First-principles data

## O5Ta2 (#55), +2.4% biaxial strain in the (010) plane
HSE06@PBE results
computed smallest direct gap: 4.781 eV
experiment: unstrained O5Ta2 (Amm2): band gap = 4.0 eV (powder, diffuse reflectance)

## BiNbO6Sn2 (#25)
HSE06@PBE results
computed smallest direct gap: 2.656 eV

## AlO3Sc perovskite, +2.4% biaxial strain in the (001) plane
B3LYP results
computed smallest direct gap: 6.758 eV

## LaYAl2O6 (I-42m)
HSE06@PBE results
computed smallest direct gap: 5.465 eV

## zinc-blende CdTe (F-43m)
r²SCAN results
computed smallest direct gap: 1.180 eV
experiment: band gap = 1.4 eV (zincblende)

## Hf2ZrTiO8 (I-42m), -0.8% uniaxial strain along [100]
GLLB-SC results
computed smallest direct gap: 5.833 eV

## In6P5As (C222), -1.6% biaxial strain in the (001) plane
PBE results
computed smallest direct gap: 0.293 eV

## LiNaOS (#156)
PBE+SOC results
computed smallest direct gap: 0.154 eV

## beta-GaSe (#194)
LDA results
computed smallest direct gap: 0.597 eV
experiment: smallest direct gap = 1.97 eV (powder, diffuse reflectance)

## RbAgO (I4/mmm), -1.5% biaxial strain in the (001) plane, other dimensions held
PBE results
computed smallest direct gap: 1.438 eV

## ordered Si1.5Ge1.5N4 (#6), -2.25% biaxial strain in the (001) plane, other dimensions held
PBE results
computed smallest direct gap: 3.999 eV

## ordered GeSe0.4Te0.6 (#166), at 1.5 GPa
HSE06 results
computed smallest direct gap: 0.433 eV

## wurtzite SeZn
PBE0 results
computed smallest direct gap: 2.699 eV
experiment: band gap = 2.8 eV (wurtzite, 0 K, direct)

## Br4Cl2LaSc (#6)
PW91 results
computed smallest direct gap: 2.414 eV

## HgO (P3221), +1.5% biaxial strain in the (0001) plane
HSE06@PBE results
computed smallest direct gap: 2.445 eV

## ordered HfS1.25Se0.75 (#8), at 4 GPa
PBE+D3(BJ) results
computed smallest direct gap: 0.316 eV

## As2PbSe2Te2 (#166)
PBE+rVV10L results
computed smallest direct gap: 0.212 eV

## CdHgS4Zn2 (#8), at 3 GPa
r²SCAN results
computed smallest direct gap: 1.373 eV

## ordered WS0.5Se1.5 (#12)
optB88-vdW results
computed smallest direct gap: 1.389 eV

## BaHfKNbO6 (#216)
HSE06 results
computed smallest direct gap: 3.797 eV

## Na4O5Te (#2), at 12 GPa
HSE06@PBE results
computed smallest direct gap: 4.408 eV

## In4Te2SeS (Cm)
HSE06@PBE results
computed smallest direct gap: 0.818 eV

## fluorite CaF2, on the lattice of CdF2
GW (G0W0@LDA) results
computed smallest direct gap: 11.11 eV
experiment: unstrained CaF2 (Fm-3m): smallest direct gap = 12.1 eV (far-UV reflectance)

## AsFLiN (#160)
HSE06@PBE results
computed smallest direct gap: 3.534 eV